DFT results

formula & space group & observed & theory & volume [Å^3/atom] \\
\hline
tetragonal LiMgPd$_2$Sb$_2$ & P-4m2 & - & r2SCAN & 20 \\
libethenite-type zinc hydroxide phosphate & - & Zn2(PO4)(OH) (P-1): volume = 10.82 Å³/atom (diffraction) & r2SCAN & 11 \\
rutile nickel difluoride & P4$_2$/mnm & volume = 11.11 Å³/atom (diffraction) & r2SCAN+U & 11 \\
orthorhombic AlGa$_2$InSb$_4$ & Pmn2$_1$ & - & r2SCAN+rVV10 & 30 \\
tetragonal AsPd$_5$Sb & P4/mmm & AsPd5Sb (Fd-3m): volume = 16.53 Å³/atom (diffraction) & r2SCAN & 16 \\
RbF2 & I4/mmm & - & r2SCAN & 20 \\
BaPtH4 & P21/c & - & r2SCAN+rVV10 & 14 \\
SrCaCdBiAs & Cmc21 & - & HSE06 & 31 \\
KLu2Te6 & P4mm & - & r2SCAN+rVV10 & 31 \\
CaHf2S4 & P2/m & - & PBEsol & 21 \\
tetragonal calcium tungsten oxide & I4$_1$/a & volume = 13.03 Å³/atom (diffraction) & r2SCAN & 13 \\
rhombohedral Cd$_3$Hg$_3$Sb$_4$Se$_{12}$ & R3 & - & r2SCAN & 33 \\
orthorhombic AgCs$_3$Te$_2$ & Cmcm & - & r2SCAN & 47 \\
tetragonal lithium calcium germanate & I-42m & volume = 10.89 Å³/atom (diffraction) & r2SCAN+rVV10 & 11 \\
orthorhombic K$_2$P$_2$Pt & Cmcm & - & r2SCAN & 28 \\
Cs2TlAlCl6 & Fm-3m & - & r2SCAN+rVV10 & 30 \\
triclinic Ca$_3$N$_4$NaNb & P-1 & - & r2SCANh & 16 \\
hexagonal BaCrS$_3$ & P6$_3$/mmc & - & r2SCAN & 22 \\
cubic CuF$_6$K$_2$Li & Fm-3m & - & r2SCAN & 12 \\
cubic rubidium perchlorate & F-43m & volume = 18.65 Å³/atom (diffraction) & HSE06 & 19 \\
rhombohedral C$_2$S$_3$Zr$_4$ & R3m & - & r2SCAN & 17 \\
trigonal Na$_2$PbS$_2$ & P-3m1 & - & r2SCAN+rVV10 & 24 \\
vacancy-ordered double perovskite caesium hexachloroplatinate & - & volume = 29.41 Å³/atom (diffraction) & r2SCAN+rVV10 & 29 \\
tetragonal AlAs$_2$K & P4$_2$/ncm & - & r2SCAN+rVV10 & 27 \\
rhombohedral O$_{13}$Th$_5$Y$_2$ & R3m & - & r2SCAN & 15 \\
monoclinic samarium orthovanadate & P2$_1$/c & SmVO4 (I41/amd): volume = 13.89 Å³/atom (diffraction) & r2SCAN & 13 \\
monoclinic Ga$_2$O$_6$Ti$_7$ & C2/m & - & r2SCAN+rVV10 & 12 \\
orthorhombic As$_2$BaInNa & Cmc2$_1$ & - & HSE06 & 28 \\
tetragonal CPPa & P4/nmm & - & r2SCAN & 16 \\
GaAsBr & P-3m1 & - & r2SCAN+rVV10 & 27 \\
CuZr2Te4 & Fd-3m & - & r2SCAN & 29 \\
Sn2SiS4 & P2/c & - & r2SCAN+rVV10 & 26 \\